First-principles data

Formula	Space group	System	experiment	Functional	Remark	Result
FrTl2NbSe3S	Cm	-	-	PET-MAD-S 1.6 (machine-learned potential)	-	shear modulus (Hill average) 5.97 GPa; Young's modulus (Hill average) 16.19 GPa; highest zone-centre vibration of the computed cell 425.5 cm⁻¹; energy of mixing from FrTl2NbS4 and FrTl2NbSe4 in the I-42m structure -7.959 meV/atom; Poisson's ratio (Hill average) 0.357; longitudinal speed of sound in a polycrystal 2.119 km/s
Pt1 V4	R-3m	-	-	PET-MAD-S 1.6 (machine-learned potential)	-	volume 13.5 Å³/atom
Sc7 Sn4 Zr1	I-42m	-	-	HSE	-	density of states within about 0.4 eV of the Fermi level 0.469 states/eV per atom
Al3 La1 Pd2	P6/mmm	-	volume 18.51 Å³/atom (diffraction)	LDA	-	volume 17.8 Å³/atom
KNa2VO4	I-42m	-	-	PET-MAD-S 1.6 (machine-learned potential)	-	lowest optical phonon at the zone centre (negative if imaginary) 120.4 cm⁻¹
SrPdO3	Cmcm	-	-	SevenNet-0+D3(BJ) (machine-learned potential)	doubtful: it relaxed to a cell whose proportions differ from the given one's by over 8%	volume 12.2 Å³/atom
Ca2 Cu1 F2 O2	I4/mmm	-	-	r2SCAN+rVV10	-	volume 12.5 Å³/atom
L12 NbIr3	-	+3% uniaxial strain along [110]	unstrained NbIr3 (Pm-3m): volume 14.75 Å³/atom (diffraction)	GGA-PBEsol	-	volume 14.9 Å³/atom
Nb1 O4 Y1	Cmcm	-	-	r²SCAN	-	mean electron effective mass 0.95 m_e
wurtzite ZnSe	P6_3mc	+2% biaxial strain in the (11-20) plane	-	PBEsol+D3	-	energy relative to the unstrained cell 6.099 meV/atom; mean in-plane stress, positive in tension 2.455 GPa
Ca1 Ni3 Zn2	P6/mmm	on the lattice of CaNi3Al2	-	LDA	-	density of states within about 0.2 eV of the Fermi level 0.492 states/eV per atom; largest spin moment on one atom 0.000 μB
O5 V2	Cc	-	O5 V2 (Pmmn): density 3.35 g/cm³ (298 K)	GGA-PBEsol	-	lattice constant a 7.405 Å; lattice constant b 7.485 Å; lattice constant c 8.961 Å; density 2.433 g/cm³; mean distance to the nearest neighbour 1.663 Å; β of the conventional cell 91.18 °
Sb1 Sc1 Se1	P4/nmm	+4.5% uniaxial strain along [001]	-	r²SCAN	-	lowest optical phonon at the zone centre (negative if imaginary) 47.11 cm⁻¹
Al3 As2 In1 Sb2	R3m	-	-	HSE	-	lowest optical phonon at the zone centre (negative if imaginary) 43.11 cm⁻¹
Al3 Rh2 Ti1	P4/mmm	-	-	GGA-PBEsol	-	volume 14.1 Å³/atom
Na2 P2 Pt1	Cmcm	-	-	PET-OMAD-S (machine-learned potential)	-	volume 20.8 Å³/atom
SnZnSe2	R3m	at 4 GPa	-	LDA	without LO-TO splitting	highest zone-center phonon frequency 261 cm-1
CuSn2Sb	R-3m	-	-	PET-OMat-S (machine-learned potential)	-	volume 24.4 Å³/atom
Ga1 Zr2	I4/mmm	-	-	N12	-	density of states within about 0.2 eV of the Fermi level 0.939 states/eV per atom; mean Fermi velocity 3.450 10⁵ m/s
Ba1 Ni1 O8 Si2 Sr2	P-3m1	-	-	CAM-B3LYP	-	lowest optical phonon at the zone centre (negative if imaginary) 45.38 cm⁻¹
Ba4 Br1 I1 P2	P2/m	-	-	r2SCAN+D4	-	lowest optical phonon at the zone centre (negative if imaginary) 49.03 cm⁻¹; mean electronic relative permittivity 5.154; long-wavelength refractive index (mean over directions) 2.270
As2 K1 Ta1	I-42d	-	-	r²SCAN	-	hole mass (harmonic mean over directions) 0.612 m_e
HgSb2Se2Cl2	C2/m	+1.6% biaxial strain in the (001) plane	-	PET-OMAD-S+D3(BJ) (machine-learned potential)	-	volume 25.6 Å³/atom
kotulskite (PdTe)	P6_3/mmc	+1% biaxial strain in the (0001) plane	-	GGA-PBEsol	-	lowest optical phonon at the zone centre (negative if imaginary) 67.15 cm⁻¹